First-principles data

Crystal  Symmetry  System  Functional  Calculated band gap [eV]  experimental value
AlGa3P2As2  Amm2  -  revPBE  0.96  -
CaPbS2  P4/mmm  -  GLLB-SC  1.43  -
Y2NBr3  Ibam  at 3 GPa  HSE06@PBE  4.21  -
Mo2S3Se  -  sheet, +1% biaxial strain in its plane  SCAN  1.48  -
safflorite (CoAs2)  Pnnm  +2% strain applied along the [100] axis  GGA-PBE  0.00  unstrained CoAs2 (P21/c): band gap 0.35 eV (thermal gap, approximate)
Ru2Hf3N5  Immm  -  GGA-PBE  0.00  -
Al2GaN3  Cm  under biaxial strain of +3.6% in the (001) plane  GGA-PBE  2.65  Al2GaN3 (alloy, P63mc): band gap 4.87 eV (film, optical transmittance and reflectance)
W4Se7Te  P3m1  under biaxial strain of -4.5% in the (0001) plane  GFN1-xTB (tight binding)  0.00  -
Zn2CdMgO4  P3m1  +1% strain applied along the [11-20] axis  GGA-PBE  0.58  -
cubic AlAs  -  shear strain of +1.5% between the [001] and [110] directions  GW (G0W0@PBE)  2.03  unstrained AlAs (zincblende, F-43m): band gap 2.15 eV (300 K, indirect)
InScY6N8  C2/m  +2.4% [001] uniaxial strain, lateral dimensions fixed  LDA  0.38  -
PdCo  Pm  shear strain of +2.25% between the [001] and [010] directions  GGA-PBE  0.00  unstrained Pd0.5Co0.5 (alloy): band gap 0 eV (metallic, no gap)
SnPtS  P213  -  HSE06@PBE  1.11  -
alpha-BeI2  Ibam  -  rev-vdW-DF2  3.80  -
Mo3NbN4  C2/m  -  GGA-PBEsol  0.00  -
Re2LaSiC  Cmcm  -  GGA-PBE  0.00  -